1. LiSbF6 [R-3]: HSE06 hybrid DFT calculated min. direct gap 7.76 eV
2. CuPt2S4 (copper platinum sulfide) [P2/m, monoclinic]: HSE06 hybrid DFT calculated min. direct gap 1.36 eV
3. YP12I3 [P-1, triclinic]: HSE06 hybrid DFT calculated min. direct gap 1.05 eV, calculated E_g^SOC 1.05 eV
4. NaLiTeO3 [R3]: r2SCAN+rVV10 calculated min. direct gap 4.71 eV
5. Na2NiO2 [Immm]: HSE06 hybrid DFT calculated min. direct gap 3.59 eV
6. glauberite (sodium calcium sulfate): HSE06 hybrid DFT calculated min. direct gap 7.75 eV
7. CuSnTaS5 [P21/m]: HSE06 hybrid DFT calculated min. direct gap 1.01 eV
8. CsK2CuSi4 [Ama2]: r2SCAN meta-GGA calculated min. direct gap 1.40 eV
9. Li3CoF6 (lithium cobalt fluoride) [Pna2_1, orthorhombic]: r2SCAN+U calculated min. direct gap 2.72 eV
10. CuPt-ordered InAlP2 [R3m]: HSE06 hybrid DFT calculated min. direct gap 2.45 eV; vs measured: In0.5Al0.5P (zincblende random alloy, F-43m): smallest direct gap 2.6 eV (film, low-temperature optical absorption)
11. Li5Cd2O4 (lithium cadmium oxide) [P2/c, monoclinic]: HSE06 hybrid DFT calculated min. direct gap 1.98 eV, crystallographic density D_x 4.37 g/cm³, energy above the convex hull of competing phases 33 meV/atom
12. LiWO2N [Cc]: HSE06 hybrid DFT calculated min. direct gap 3.08 eV
13. Rb2SnO3 (rubidium stannate) [Cmc2_1, orthorhombic]: HSE06 hybrid DFT calculated min. direct gap 3.85 eV
14. Rb2TlPb3F9 (rubidium thallium lead fluoride) [P3c1, trigonal]: HSE06 hybrid DFT calculated min. direct gap 5.46 eV, calculated E_g^SOC 4.66 eV
15. K2UGeO6 [P42/m]: r2SCAN+rVV10 calculated min. direct gap 2.60 eV
16. CsCuF6 (cesium copper fluoride) [R-3, rhombohedral]: HSE06 hybrid DFT calculated min. direct gap 2.93 eV
17. orthorhombic antiperovskite Ca3GeO [Pnma, orthorhombic]: HSE06 hybrid DFT calculated min. direct gap 0.68 eV, crystallographic density D_x 3.30 g/cm³; vs measured: Ca3GeO (Imma): band gap 0.8 eV (powder, diffuse reflectance)
18. Na5Co2Al3O10 (sodium cobalt aluminum oxide) [C2/m, monoclinic]: HSE06 hybrid DFT calculated min. direct gap 4.83 eV
19. BiSbO3 [R3m]: HSE06 hybrid DFT calculated min. direct gap 2.43 eV, crystallographic density D_x 5.54 g/cm³, energy above the convex hull of competing phases 153 meV/atom
20. CuBe3BS5 [C2221]: HSE06 hybrid DFT calculated min. direct gap 3.53 eV
21. KBH4 [F-43m]: HSE06 hybrid DFT calculated min. direct gap 7.57 eV
22. AgPbTeI [P3m1, trigonal]: HSE06 hybrid DFT calculated min. direct gap 1.72 eV
23. BaCu2SnS4 (CBTS) [P3_121, trigonal]: HSE06 hybrid DFT calculated min. direct gap 1.62 eV, calculated E_g^SOC 1.60 eV; vs measured: band gap 1.96 eV (powder)
24. Cs2Zn10P3Br13 [Pc, monoclinic]: HSE06 hybrid DFT calculated min. direct gap 3.27 eV
25. orthorhombic tin monosulfide [Pnma, orthorhombic]: HSE06 hybrid DFT calculated min. direct gap 1.32 eV; vs measured: smallest direct gap 1.33 eV (orthorhombic layered, single crystal, 300 K, spectroscopic ellipsometry)
26. GdMn2H6 (gadolinium manganese hydride) [F-43m, cubic]: r2SCAN meta-GGA calculated min. direct gap 1.59 eV
27. Cs2TaVN4 [I-4]: DFT-LDA calculated min. direct gap 1.27 eV, calculated E_g^SOC 1.20 eV
28. NbSe2Br2 [P-1, triclinic]: HSE06 hybrid DFT calculated min. direct gap 1.91 eV
29. CsCuS2 (cesium copper sulfide) [Cmcm, orthorhombic]: HSE06 hybrid DFT calculated min. direct gap 1.80 eV
30. Ag2CrO4 (silver chromate) [Fddd, orthorhombic]: HSE06 hybrid DFT calculated min. direct gap 1.57 eV
31. δ-ammonium bromide: HSE06 hybrid DFT calculated min. direct gap 5.58 eV
32. BaZnAlI7 (barium zinc aluminum iodide) [P1, triclinic]: HSE06 hybrid DFT calculated min. direct gap 4.14 eV, calculated E_g^SOC 3.89 eV